1. Co<sub>2</sub>ZrSi<sub>6</sub> (space group P-3m1), +2% biaxial strain in (11-20), no Poisson relaxation: PBE calculated VBM–CBM gap 0.00 eV
2. SnMo<sub>3</sub>S<sub>8</sub> (space group P-6m2): SevenNet-0 (machine-learned potential) (remark: doubtful: it includes the strain energy of another functional's geometry) formation energy from the elements -0.63 eV atom⁻¹
3. NbTi<sub>3</sub>O<sub>8</sub> (space group P2/m): optB86b-vdW (remark: doubtful) DOS near E<sub>F</sub> (about ±0.4 eV) 0.322 states/eV per atom
4. Fe<sub>2</sub>RhCo (space group P4/mmm), +3.38% shear, axes [100] and [001]: PET-OMat-S (machine-learned potential) strain energy 4.766 meV per atom, shear stress σ<sub>s</sub> 3.611 GPa
5. CuCo<sub>7</sub> (space group P4/mmm): r2SCAN magnetic moment 1.59 Bohr magnetons per atom
6. Si3Ge2Sn (space group Imm2): PET-OMAD-S (machine-learned potential) lowest q = 0 optical phonon frequency ν<sub>opt</sub> (minus sign if imaginary) 62.78 cm⁻¹
7. cubic SrTiO<sub>3</sub>, cell parameters taken from BaTiO<sub>3</sub>: PBE (remark: without LO-TO splitting) ω<sub>max</sub>(Γ) 454 cm⁻¹; vs experimental value: unstrained SrTiO3 (cubic perovskite, Pm-3m): highest zone-centre phonon = 546 cm⁻¹ (earlier experimental reports)
8. W<sub>2</sub>MoSi<sub>6</sub> (space group Fmmm): PBE+rVV10L atomic volume 13.6 A^3/atom
9. LuInO<sub>3</sub> (space group P6<sub>3</sub>/mmc): mBJ calculated minimum direct band gap 4.029 eV
10. GeSiO<sub>4</sub> (space group P-6m2): r2SCAN atomic volume 18.8 A^3/atom
11. PtMoSe<sub>4</sub> (space group P-3m1): r2SCAN calculated VBM–CBM gap 0.00 eV
12. CdGa<sub>2</sub>SiO<sub>6</sub> (space group P-6m2), cell parameters taken from CdIn<sub>2</sub>SiO<sub>6</sub>: PBEsol average distance from each atom to its closest neighbor 1.931 Å, mean bond length between the Ga site and its 6 nearest neighbours 2.201 Å
13. Mo<sub>2</sub>SeTe<sub>3</sub> (space group Pm): MS2 DOS near E<sub>F</sub> (about ±0.4 eV) 0.311 states/eV per atom
14. WNbGe<sub>2</sub>Si<sub>2</sub> (space group P4mm): PET-MAD-S 1.6 (machine-learned potential) C44 167.8 GPa, ν<sub>H</sub> 0.157, longitudinal wave speed c<sub>L</sub> in a polycrystal 6.345 km s⁻¹, transverse sound velocity v<sub>t</sub> of the polycrystalline aggregate 4.046 km s⁻¹, θ<sub>D</sub> from elastic constants 540.3 K
15. Sn<sub>2</sub>S<sub>3</sub>Se (space group Pmc2<sub>1</sub>), +1% axial strain in the [010] direction: PBE+D3(BJ) distance from sulfur to the furthest atom in its first coordination sphere 2.613 Å, average transverse strain -0.271 %
16. LiAgIn<sub>2</sub>Te<sub>4</sub> (space group I-4): PBEsol (remark: doubtful) static dielectric constant 11.8
17. Pt<sub>2</sub>Pd<sub>2</sub>GeSi<sub>3</sub> (space group Pm), (001) in-plane biaxial strain of +1%: PBE unit-cell edge length a 5.749 Å, unit-cell edge length b 3.623 Å, lattice constant c 6.056 Å, density 10.00 g/cc, average distance from each atom to its closest neighbor 2.455 Å, shortest Si nearest-neighbour distance 2.418 Å
18. AlTaO<sub>4</sub> (space group Cmc2<sub>1</sub>), +4.5% shear, axes [001] and [010]: r2SCAN average distance from each atom to its closest neighbor 1.835 Å, shortest Al nearest-neighbour distance 1.781 Å, distance from aluminum to the furthest atom in its first coordination sphere 1.965 Å
19. cubic BaZrO3 (space group Pm-3m), started as P4mm: PBE (remark: doubtful: it includes the strain energy of another functional's geometry) formation energy from the elements -3.28 eV atom⁻¹; vs experimental value: formation enthalpy = -1779.4 kJ/mol
20. Pt<sub>5</sub>InAl (space group P4/mmm): PBEsol atomic volume 16.0 A^3/atom
21. β-SiC: LAK (remark: doubtful: it includes the strain energy of another functional's geometry) formation energy from the elements -0.30 eV atom⁻¹; vs experimental value: formation enthalpy = -65.27 kJ/mol (β, 298.15 K)
22. Au<sub>2</sub>Cu<sub>2</sub>InSn (space group I4mm), +2.25% shear, axes [110] and [001]: PET-OMAD-S (machine-learned potential) strain energy 0.728 meV per atom, shear stress σ<sub>s</sub> 0.582 GPa
23. Na<sub>2</sub>SnPbI<sub>6</sub> (space group P4/mmm), at 1.5 GPa: PBEsol atomic volume 43.5 A^3/atom
24. 2H-AgInO<sub>2</sub> (space group P6<sub>3</sub>/mmc), (0001) in-plane biaxial strain of -1%: LDA atomic volume 14.1 A^3/atom; vs experimental value: unstrained AgInO2 (R-3m): volume = 14.63 Å³/atom (diffraction)